formula & symmetry & case & method & remark & result & experiment \\
\hline
Ca$_2$FeO$_3$ & P$\bar{3}$m1, No. 164 & - & DFT-HSE06 & - & lowest optical phonon at the zone centre (negative if imaginary) 135.8 cm⁻¹ & - \\
CaIr$_2$O$_6$ & P$\bar{3}$1m, No. 162 & - & DFT-r2SCAN & - & volume 13.0 Å³/atom & - \\
Ti3Ir2NiInAl2 & Amm2 & - & SevenNet-l3i5 (machine-learned potential) & - & energy of formation -0.72 eV/atom & - \\
Sr$_2$AlVO$_6$ & Fm$\bar{3}$m, No. 225 & - & PBE0-1/3 & - & calculated band gap 4.05 eV & - \\
NiRu & P4/mmm, No. 123 & - & DFT-r2SCAN & - & density of states within about 0.2 eV of the Fermi level 1.190 states/eV per atom; mean Fermi velocity 4.207 10⁵ m/s & - \\
beta-silicon carbide & - & +2.25% shear strain between [110] and [001] & DFT-PBEsol & - & energy relative to the unstrained cell 3.985 meV/atom; shear stress 5.484 GPa & - \\
Cd$_2$OS & P3m1, No. 156 & at 1 GPa & BLYP & - & volume 22.0 Å³/atom & - \\
Mg$_2$OS & Pmmn, No. 59 & at 2 GPa & DFT-r2SCAN & - & lowest optical phonon at the zone centre (negative if imaginary) 125.0 cm⁻¹; mean lattice thermal conductivity at 300 K 10.50 W/(m K); mean lattice thermal conductivity at 300 K with a single isotope of each element 10.88 W/(m K) & - \\
CsAlSbH & R3m, No. 160 & - & PET-MAD-S 1.6 (machine-learned potential) & - & shear modulus (Hill average) 17.42 GPa; Young's modulus (Hill average) 42.92 GPa; elastic constant C11 56.49 GPa; elastic constant C12 21.49 GPa; elastic constant C13 11.12 GPa; elastic constant C33 44.00 GPa & - \\
Nb3VO10 & Pm & - & r2SCAN+D3(BJ) & - & volume 12.2 Å³/atom & - \\
Ta$_2$AlC MAX phase & - & -2% biaxial strain in the (11-20) plane & MS-PBEl & - & density of states within about 0.2 eV of the Fermi level 0.316 states/eV per atom; energy relative to the unstrained cell 14.10 meV/atom; mean in-plane stress, positive in tension -7.775 GPa & - \\
NiAsSe & Pmn21 & - & DFT (LDA) & - & lowest optical phonon at the zone centre (negative if imaginary) 109.2 cm⁻¹ & - \\
OsPdBi & F$\bar{4}$3m, No. 216 & - & DFT-r2SCAN & - & lowest optical phonon at the zone centre (negative if imaginary) 143.4 cm⁻¹ & - \\
In$_3$Al$_2$N$_4$Sb & R3m, No. 160 & - & DFT-HSE06 & - & volume 16.4 Å³/atom & - \\
V$_2$Nb$_5$ & R$\bar{3}$m, No. 166 & - & BEEF-vdW & - & volume 16.9 Å³/atom & - \\
NbAu2 & I4/mmm & - & optB88-vdW & - & volume 17.9 Å³/atom & NbAu2 (P6/mmm): volume 16.69 Å³/atom (diffraction) \\
Sn$_7$Ge$_6$Pb$_3$ & Pm, No. 6 & - & DFT-HSE06 & - & density of states within about 0.4 eV of the Fermi level 0.066 states/eV per atom & - \\
MgHfO$_3$ (magnesium hafnate) & R3c, No. 161 & - & SOGGA11-X & - & calculated band gap 9.19 eV & - \\
SnPtS$_2$Se$_2$ & P$\bar{3}$m1, No. 164 & +1% biaxial strain in the (0001) plane & HSE06+D3(BJ) & - & calculated band gap 0.42 eV & - \\
Li$_2$GaAlSe$_4$ & I$\bar{4}$2m, No. 121 & - & MACE-MPA-0 (machine-learned potential) & - & shear modulus (Hill average) 18.71 GPa; Young's modulus (Hill average) 47.82 GPa; elastic constant C11 55.31 GPa; elastic constant C12 36.23 GPa; elastic constant C13 23.52 GPa; elastic constant C33 49.30 GPa & - \\
TiTa$_4$ & R$\bar{3}$m, No. 166 & -3.6% biaxial strain in the (0001) plane & DFT-r2SCAN & - & density of states within about 0.2 eV of the Fermi level 1.481 states/eV per atom; energy relative to the unstrained cell 43.47 meV/atom; mean in-plane stress, positive in tension -10.80 GPa & - \\
LaAuGa2 & R-3m & +3% biaxial strain in the (0001) plane & DFT-HSE06 & - & lowest optical phonon at the zone centre (negative if imaginary) 69.18 cm⁻¹ & - \\
Cd6ZnS7 & R3m & - & r2SCAN+rVV10 & - & calculated smallest direct gap 1.563 eV & - \\
ordered GaP$_{0.2}$Sb$_{0.8}$ & Cm, No. 8 & - & DFT-PBEsol & doubtful: the gap is so narrow that the bands may be crossed or inverted & calculated smallest direct gap 0.055 eV & - \\